{"formula": "W4Rh5Zn", "sg": "P4/mmm", "case": "(110) surface, 7.8 Å film", "xc": "HISS", "calculated energy band gap [eV]": 0.00}
{"formula": "Ta2WMoSe8", "sg": "P-6m2", "case": "P substituting for Se (site 2 of 4), 1 in 32", "xc": "r2SCAN+D3(BJ)", "length of lattice vector a [Å]": 3.378, "lattice constant c [Å]": 25.82, "mean dopant-site bond length (CN = 3) [Å]": 2.404, "volume change per atom [%]": -0.241}
{"formula": "Mg2Au4AgAl", "sg": "R-3m, #166", "xc": "WC", "mean density of states in a window of roughly ±0.2 eV centred on EF [states/eV per atom]": 0.256}
{"formula": "Zn3SSe2(010) surface", "sg": "Cc, #9", "case": "11.8 Å film", "xc": "HSE06 hybrid DFT", "average nearest-neighbour interatomic distance [Å]": 2.354, "slab thickness d between the centres of the outermost atoms [Å]": 10.28, "minimum distance between any two atoms [Å]": 2.272}
{"formula": "Mg2YSnN", "sg": "P4/mmm, #123", "case": "neutral magnesium-on-tin antisite defect, 30-atom cell", "xc": "HSE06 hybrid DFT", "mean density of states in a window of roughly ±0.4 eV centred on EF [states/eV per atom]": 0.138}
{"formula": "Lu2O3", "sg": "R-3c", "case": "(0001) surface, 4.9 Å film", "xc": "r2SCAN meta-GGA", "CBM depth below vacuum [eV]": 1.15, "experiment": "Lu2O3 (Ia-3): electron affinity = 2 eV"}
{"formula": "InAl4PSb4", "sg": "I-4", "case": "(100) surface, 19.2 Å film", "xc": "r2SCAN meta-GGA", "average nearest-neighbour interatomic distance [Å]": 2.569, "slab thickness d between the centres of the outermost atoms [Å]": 18.56, "minimum distance between any two atoms [Å]": 2.395}
{"formula": "Ti2PtSi2", "sg": "P4/mbm", "xc": "PET-MAD-S 1.6 (machine-learned potential)", "G_Hill [GPa]": 93.49, "Hill-averaged Young's modulus [GPa]": 233.6, "elastic stiffness coefficient c11 [GPa]": 320.0, "elastic stiffness coefficient c12 [GPa]": 94.19, "elastic stiffness coefficient c13 [GPa]": 113.5, "elastic stiffness coefficient c33 [GPa]": 171.4}
{"formula": "Ag2RuBr6", "case": "sheet", "xc": "GGA-PBEsol", "length of lattice vector a [Å]": 6.790, "separation of the outermost nuclei along the surface normal [Å]": 2.833}
{"formula": "Ni3AgCu4", "sg": "Pmm2", "case": "neutral Ni-on-Ag antisite, 32-atom cell", "xc": "r2SCAN meta-GGA", "mean density of states in a window of roughly ±0.4 eV centred on EF [states/eV per atom]": 0.800, "DOS spin polarization near EF [%]": -51.42, "net spin magnetic moment per cell [Bohr magnetons]": 5.649, "max. atomic spin moment ms [Bohr magnetons]": 0.583}
{"formula": "delta-FeAl3Si2", "sg": "Pbcn, #60", "case": "manganese atom occupying an iron lattice site, 1 in 4", "xc": "HSE06 hybrid DFT", "energy of substitution [eV]": 0.77}
{"formula": "In5Ga2P5As2", "sg": "Imm2, #44", "case": "tellurium atom occupying an arsenic lattice site (next to 4 In), 1 in 4", "xc": "HSE06 hybrid DFT", "energy of substitution [eV]": 1.11}
{"formula": "ZrSiO4", "sg": "Pmn21", "xc": "GGA-PBEsol", "G_Hill [GPa]": 52.23, "Hill-averaged Young's modulus [GPa]": 125.1, "VRH Poisson's ratio": 0.197, "polycrystalline P-wave velocity [km/s]": 5.463, "speed of sound (shear waves, polycrystal) [km/s]": 3.354, "elastic Debye temperature θD [K]": 496.7, "experiment": "ZrSiO4 (I41/amd): Debye temperature = 718 K (single crystal, from elastic constants, mean sound speed from measured single-crystal elastic constants); ZrSiO4 (metamict zircon): transverse speed of sound = 4.086 km/s (298 K, metamict, Hill average of single-crystal constants, ultrasonic pulse); ZrSiO4 (zircon, I41/amd): shear modulus = 98.5 GPa (293 K, resonant ultrasound spectroscopy), Young's modulus = 195 GPa (ceramic, 298 K, monolithic, average of four samples, flexure load-deflection), Poisson's ratio = 0.25 (298 K); ZrSiO4 (zircon, metamict): longitudinal speed of sound = 8.308 km/s (single crystal, 298 K, metamict (radiation-damaged), Hill average from single-crystal elastic constants, ultrasonic pulse)"}
{"formula": "Mg2CoBr6", "sg": "P-31m, #162", "case": "freestanding sheet, 1 layer", "xc": "HSE06 hybrid DFT", "max. atomic spin moment ms [Bohr magnetons]": 2.661}
{"formula": "LaCO", "sg": "C2/m, #12", "case": "nitrogen atom occupying a carbon lattice site, 1 in 8", "xc": "SevenNet-l3i5 (machine-learned potential)", "energy of substitution [eV]": -2.03}
{"formula": "KLi2SbSe4(100) surface", "sg": "I-42m, #121", "case": "3.5 Å film", "xc": "GW (G0W0 from r2SCAN)", "calculated energy band gap [eV]": 5.15}
{"formula": "CePdIn4(110) surface", "sg": "Cmcm, #63", "case": "4.4 Å film", "xc": "PBEsol+D3(BJ)", "remark": "doubtful: differences from other cells or methods may come from unequal k-meshes, smearings or other settings", "DOS spin polarization near EF [%]": 63.50}
{"formula": "ZrFeGa5", "sg": "P4/mmm, #123", "case": "neutral gallium vacancy (12-fold site), 28-atom cell", "xc": "r2SCAN+rVV10", "mean density of states in a window of roughly ±0.4 eV centred on EF [states/eV per atom]": 0.402}
{"formula": "Ta5Nb2Co6", "sg": "R-3m, #166", "xc": "MACE-MPA-0 (machine-learned potential)", "lowest ω_opt(Γ) (< 0 if imaginary) [1/cm]": 65.72}
{"formula": "CdHg5Se6", "sg": "P31m, #157", "xc": "GGA-PBEsol", "average volume per atom [Å³ per atom]": 28.9}
{"formula": "SnV2S6", "sg": "C2/m, #12", "xc": "MGGAC", "calculated energy band gap [eV]": 0.00}
{"formula": "Sr4Ir2Cd3In", "sg": "Cm", "xc": "r2SCAN meta-GGA", "E_f [eV per atom]": -0.35}
{"formula": "Mg3VRh4", "sg": "P4/mmm", "case": "(110) surface, 10.8 Å film", "xc": "PET-OMat-S (machine-learned potential)", "surface energy σ [J m-2]": 1.57}
{"formula": "PtSe2 (platinum diselenide)", "sg": "C2/m, #12", "xc": "HSE06+D3", "average volume per atom [Å³ per atom]": 21.7, "experiment": "PtSe2 (P-3m1): volume = 20.18 Å³/atom (diffraction)"}